Computed values

- Cd2HfZrO6 (R3): MACE-MPA-0 (machine-learned potential) formation enthalpy -2.59 eV atom⁻¹
- rhombohedral Ni$_{2}$Al$_{5}$(11-20) (No. 166), 5.7 Å thick film: DFT (PBE) work function φ 4.27 eV
- KAgTe (P4/nmm), (100) surface, 7.1 Å film: PBE+D3(BJ) theoretical band-gap energy 0.91 eV
- tetragonal NbP (No. 109), neutral P vacancy, supercell size: 36 atoms, chemical potential limit: Nb-rich: SevenNet-0 (machine-learned potential) formation energy 0.97 eV
- tetragonal Zr$_{2}$Fe(101) (No. 140), 10.4 Å thick film: DFT-LDA (remark: doubtful: it includes the strain energy of another functional's geometry) specific surface energy 2.09 J/m^2
- Ge2SbAsTe5 (P3m1), neutral Sb-on-As antisite, 36-atom cell, from the pure elements: DFT-LDA (remark: doubtful: it includes the strain energy of another functional's geometry) formation energy -0.43 eV
- monoclinic MgIn$_{2}$Sb(010) (No. 8), 10.3 Å thick film: PBE+D3 work function φ 4.11 eV
- orthorhombic ZrCr$_{2}$N$_{3}$ (No. 69), neutral C at an interstitial site, cell size N$_{atoms}$ = 24: DFT (PBEsol) density of electronic states g(E) within roughly 0.4 eV on either side of the Fermi level 0.430 states/eV per atom, electron spin polarization in an energy window around E$_{F}$ -4.94 %, net magnetic moment of the simulation cell (spin only) 1.598 μ_B, largest local magnetic moment (spin contribution) 1.991 μ_B
- hexagonal ordered Ta$_{0.5}$Nb$_{0.5}$N (No. 174): DFT (r2SCAN) (remark: doubtful: it includes the strain energy of another functional's geometry) formation enthalpy -1.38 eV atom⁻¹
- trigonal Ge$_{7}$Si$_{5}$ (No. 156), As substituting for Ge (site 6 of 7), 3.57% As-doped: optB86b-vdW (remark: doubtful) net magnetic moment of the simulation cell (spin only) 0.001 μ_B, largest local magnetic moment (spin contribution) 0.000 μ_B
- rhombohedral PdCuGe$_{4}$ (No. 166): DFT (PBE) density of electronic states g(E) within roughly 0.4 eV on either side of the Fermi level 0.402 states/eV per atom
- Al2PAs (P3m1), neutral As vacancy, 36-atom cell, from the pure elements: PBE+rVV10L (remark: doubtful: it includes the strain energy of another functional's geometry) formation energy 3.52 eV
- β-Sn$_{3}$N$_{4}$(0001), 6.9 Å thick film: DFT (PBE) ⟨d$_{NN}$⟩ 2.011 angstrom, distance between the top and bottom atomic planes of the slab 5.963 angstrom, shortest interatomic distance 1.974 angstrom
- cubic RuRhAgAl (No. 216), neutral Ru vacancy, 32-atom supercell, referenced to the pure elements: MACE-MPA-0 (machine-learned potential) formation energy -0.61 eV
- orthorhombic In$_{2}$Ga(010) (No. 69), 11.9 Å thick film: DFT (PBEsol) (remark: doubtful) density of electronic states g(E) within roughly 0.2 eV on either side of the Fermi level 0.488 states/eV per atom
- AgHgTeI (Pmma): PET-OMAD-S (machine-learned potential) atomic volume 33.9 Å³ per atom
- low quartz (SiO$_{2}$), (0001) surface plane, 5.5 Å thick film: WC valence band maximum below the vacuum level 8.27 eV; vs experimental value: SiO2 (amorphous): ionisation energy = 9.4 eV
- triclinic ordered Ge$_{0.1875}$Si$_{0.8125}$ (No. 1), Ga substituting for Si (site 4 of 13), 1/26 substitution: DFT (PBEsol) energy of substitution 0.48 eV
- η-Zr$_{4}$Ru$_{2}$N, Hf substituting for Zr (6-fold site), 1/16 substitution: PET-OMat-S+D3(BJ) (machine-learned potential) energy of substitution -0.23 eV
- layered hexagonal AlN: HSE06@PBE theoretical band-gap energy 4.47 eV; vs experimental value: AlN (wurtzite, P63mc): band gap = 6.2 eV (298 K)
- monoclinic ordered AgGaSe$_{0.5}$S$_{1.5}$ (No. 5): DFT (PBEsol) (remark: doubtful) low-frequency dielectric constant 11.0
- orthorhombic ordered Ba$_{0.5}$Sr$_{0.5}$PbO$_{3}$ (No. 44): DFT (PBEsol) (remark: doubtful) m$_{h}$* (harmonic average over directions) 0.877 mₑ
- cubic La$_{4}$Pt$_{4}$BiSb$_{3}$ (No. 215): DFT (PBEsol) atomic volume 26.1 Å³ per atom
- Ca2N (R-3m): DFT (PBE) atomic volume 24.2 Å³ per atom; vs experimental value: volume = 24.02 Å³/atom (298 K, diffraction)